First-principles data

When thallium tantalum sulfide (Tl3TaS4) in I-43m is calculated with r2SCANh, the calculated minimum direct band gap is 3.48 eV. In the lab, Tl3TaS4 (I-43m) shows a band gap of 2.6 eV.

We ran r2SCANh on WOCl4 in I4 (remark: without LO-TO splitting) and found that its top zone-centre optical mode is 865 1/cm.

We ran PBE+D3 on zinc-blende CuCl and found that its B0 is 57 GPa. In experiments on it, the bulk modulus is 39.3 GPa (sphalerite).

We ran r2SCAN0 on γ-CuBr in F-43m and found that its elastic constant C33 is 53.5 GPa, its elastic constant C44 is 16.5 GPa and its elastic constant C66 is 16.5 GPa. When it is measured, the C44 is 14.7 GPa.

We ran rev-vdW-DF2 on O3-LiVO2 and found that its calculated energy gap is 0.00 eV.

We ran optB88-vdW on K2EuGeSe5 in P2_1/c and found that its Eu spin magnetic moment ms is 6.73 μB.

When euclase (BeAlSiO4(OH)) is calculated with SCAN, the orientation-averaged shear modulus G is 102 GPa, the E_iso is 251 GPa, the isotropic transverse contraction ratio is 0.237, the elastic constant C11 is 300 GPa, the elastic constant C12 is 89.7 GPa and the elastic constant C13 is 108 GPa.

We ran revPBE on α-SnS in Pnma and found that its static dielectric constant ε0 is 22.1. In the lab, SnS (Pnma) shows a static permittivity of 32 (orthorhombic, distorted NaCl).

When HoRh2 in Fd-3m is calculated with rVV10, the heat of formation is -0.74 eV per atom.

We ran r2SCAN meta-GGA on B1 KH and found that its calculated energy gap is 3.88 eV.

We ran OFR2 on Nb and found that its total magnetic moment per atom is 0.00 μB per atom.

When ferberite (FeWO4) in P2/c is calculated with rev-vdW-DF2, the a-axis lattice constant is 4.672 angstrom, the unit-cell parameter b is 5.688 angstrom, the c is 4.954 angstrom and the β is 89.30 degrees. In experiments on FeWO4 (P2/c), a = 4.725, b = 5.696, c = 4.95 Å (neutron powder diffraction, on the paper's own axes).